{"compound": "trigonal ordered Si1.5Ge0.5C", "space_group": "#156", "method": "r²SCAN", "density of states within about 0.4 eV of the Fermi level [states/eV per atom]": 0.167}
{"compound": "hexagonal ordered Nb0.5Ta0.5N", "space_group": "#187", "system": "-1% (0001) biaxial strain", "method": "PBEsol", "density of states within about 0.4 eV of the Fermi level [states/eV per atom]": 0.183}
{"compound": "cubic MnGa4", "space_group": "#229", "system": "+3% strain applied along the [111] axis", "method": "PBE", "density of states within about 0.4 eV of the Fermi level [states/eV per atom]": 0.356, "largest spin moment on one atom [μB]": 1.259, "energy relative to the unstrained cell [meV/atom]": 6.761, "uniaxial stress, positive in tension [GPa]": 4.110, "experiment": "unstrained MnGa4 (cubic PtHg4 type, Im-3m): ordered moment 0.8 μB (for Mn, 1.5 K, neutron powder diffraction)"}
{"compound": "rhombohedral B13C2", "system": "+1.5% biaxial strain in (10-10), no Poisson relaxation", "method": "PBE", "density of states within about 0.4 eV of the Fermi level [states/eV per atom]": 0.212, "energy relative to the unstrained cell [meV/atom]": 5.184, "mean in-plane stress, positive in tension [GPa]": 7.972}